First-principles data

PBEsol predicts that K3SbS4 [I-43m] has an average volume per atom of 28.2 A^3/atom. As measured, K3SbS4 (Cmc21) has a volume of 29.12 Å³/atom (diffraction).

MACE-MPA-0+D3(BJ) (machine-learned potential) gives zinc blende ZnS an average volume per atom of 19.5 A^3/atom. Measurements on it find a volume of 19.84 Å³/atom (diffraction).

PET-MAD-S 1.6 (machine-learned potential) predicts that monoclinic Zr3Si3N8 [Pm] has an average volume per atom of 13.4 A^3/atom.

PBEsol predicts that tetragonal Sn3Si [P-4m2] has an average volume per atom of 30.7 A^3/atom.

PET-OMat-S (machine-learned potential) gives tetragonal Ta4Co8Al3Ag [I4/mmm] an average volume per atom of 13.4 A^3/atom.

SevenNet-l3i5+D3(BJ) (machine-learned potential) gives monoclinic gallium telluride [C2/m] an average volume per atom of 28.9 A^3/atom. In the lab, it shows a volume of 29.94 Å³/atom (diffraction).

PET-OMat-S (machine-learned potential) predicts that monoclinic Ag3PtAu2 [C2] has an average volume per atom of 17.3 A^3/atom.

PET-OMat-S (machine-learned potential) predicts that rhombohedral PtPdSi4 [R-3m] has an average volume per atom of 15.5 A^3/atom.

PBEsol gives tetragonal TiRhCoAl [P4mm] an average volume per atom of 12.9 A^3/atom.

PBE predicts that trigonal MgHgZnS3 [P3m1] has an average volume per atom of 23.7 A^3/atom.

PBE predicts that monoclinic TaZr3Si4 [Pm] has an average volume per atom of 17.2 A^3/atom.

PBEsol gives cubic Y3TlSi [Pm-3m] an average volume per atom of 29.8 A^3/atom.

PET-MAD-S 1.6 (machine-learned potential) gives Ba2PdO3 [Immm] an average volume per atom of 17.5 A^3/atom. Measurements on it find a volume of 17.39 Å³/atom (diffraction).

LDA gives trigonal LiFeSSe [P3m1] an average volume per atom of 17.1 A^3/atom.

PBEsol predicts that rhombohedral ZnCdGeSiO6 [R3] has an average volume per atom of 10.2 A^3/atom.

PBEsol predicts that orthorhombic ZrGe2SiO8 [Cmmm] has an average volume per atom of 9.9 A^3/atom.

revTPSS predicts that rock salt magnesium sulfide has an average volume per atom of 17.7 A^3/atom. As measured, it has a volume of 17.61 Å³/atom (diffraction).

PET-OMat-S (machine-learned potential) gives orthorhombic Sr4Au4AsPBi2 [Imm2] an average volume per atom of 27.8 A^3/atom.

PBEsol gives tetragonal KCuMnS2 [I-4m2] an average volume per atom of 19.7 A^3/atom.

PBEsol gives orthorhombic PtIrGeSi [Pmn2_1] an average volume per atom of 15.1 A^3/atom.

PET-MAD-S 1.6 (machine-learned potential) predicts that tetragonal TaNbRu2 [P4/mmm] has an average volume per atom of 15.9 A^3/atom.

LDA gives cubic potassium borohydride [F-43m] an average volume per atom of 10.5 A^3/atom. As measured, KBH4 (P42/nmc) has a volume of 12.01 Å³/atom (diffraction).

MACE-MPA-0 (machine-learned potential) predicts that tetragonal CoNi4Al5 [P4/m] has an average volume per atom of 11.9 A^3/atom.

PET-OMAD-S (machine-learned potential) gives Pb2Si [Imm2] an average volume per atom of 33.2 A^3/atom.

PBE+D3(BJ) gives orthorhombic In4PAs2Sb [Pmm2] an average volume per atom of 29.6 A^3/atom.

PET-OMat-S (machine-learned potential) predicts that cubic KPb2 [Fd-3m] has an average volume per atom of 36.7 A^3/atom. Experimentally, KPb2 (P63/mmc) has a volume of 34.44 Å³/atom (diffraction).

PET-OMat-S (machine-learned potential) predicts that tetragonal Nb5CrGa2 [P-4m2] has an average volume per atom of 16.7 A^3/atom.

PBEsol gives triclinic Ta3Nb3P2N4 [P1] an average volume per atom of 12.4 A^3/atom.

PET-OMAD-S (machine-learned potential) predicts that Pb2SeTe [R-3m] has an average volume per atom of 30.9 A^3/atom.

PET-OMat-S (machine-learned potential) gives SrSi2 [P4332] an average volume per atom of 23.5 A^3/atom. Experiment gives it a volume of 23.04 Å³/atom (diffraction).

PBEsol predicts that orthorhombic Ge3Sn [Pmn2_1] has an average volume per atom of 25.6 A^3/atom.

PBEsol gives monoclinic HfSi2N4 [P2_1/m] an average volume per atom of 12.2 A^3/atom.